Simulation summary

| formula | symmetry | system | theory | remark | result | experimental value |
|---|---|---|---|---|---|---|
| Al₅Ba₄GaSr | P-6m2, #187 | neutral vacancy on the Ba sublattice (16-fold site), supercell size: 44 atoms, reference: pure elements | r2SCAN+SOC | doubtful: it includes the strain energy of another functional's geometry | ΔEf 1.46 eV | - |
| IrO₆Ru₂ | P-3m1, #164 | - | r²SCAN | - | density of electronic states g(E) within roughly 0.2 eV on either side of the Fermi level 0.342 states/eV per atom | - |
| Cu2FeSnS4 | I-42m | - | r²SCAN | not the ground state | mean atomic volume 19.7 A^3/atom | volume 19.91 Å³/atom (diffraction) |
| Ge₃NiSr(100) surface | I4mm, #107 | film 6.5 angstroms in thickness | rev-vdW-DF2 | doubtful | density of electronic states g(E) within roughly 0.2 eV on either side of the Fermi level 0.514 states/eV per atom | - |
| Al₆HfMgN₈ | C2/m, #12 | S substitutional on N (site 2 of 4), 1 out of 16 | HSE06 | - | calculated largest spacing between adjacent energy levels near the Fermi level 1.949 eV; calculated gap between the highest occupied and lowest unoccupied levels 0.000 eV | - |
| orthorhombic CoGeMn(001) surface | - | film 10.5 angstroms in thickness | GGA-PBEsol | - | net magnetic moment μ 1.25 Bohr magnetons per atom | - |
| Zr5Fe4Co | P4/mmm | (110) surface, 6.6 Å film | HSE06 | doubtful: it includes the strain energy of another functional's geometry | surface formation energy 1.70 J m-2 | - |
| PbPdTi | F-43m, #216 | Ga substitutional on Pb, 1 out of 8 | LDA | doubtful: it includes the strain energy of another functional's geometry | energy of substitution -0.25 eV | - |
| Ga₂HfPt₄Y(11-20) surface | P-6m2, #187 | film 10.7 angstroms in thickness | HISS | - | calculated bandgap energy 0.00 eV | - |
| Mn2SbVO6 | P21/c | - | GGA-PBEsol | not the ground state | formation energy per atom -1.56 eV atom⁻¹ | - |
| HfS₂Se₂Ta | C2/m, #12 | two-dimensional crystal, layer count 2 | HISS | doubtful | workfunction 5.10 eV | - |
| Al₃As₅Ga₆Sb₃Te | P3, #143 | two solute atoms far from each other | LDA | - | calculated gap between the highest occupied and lowest unoccupied levels 0.000 eV | - |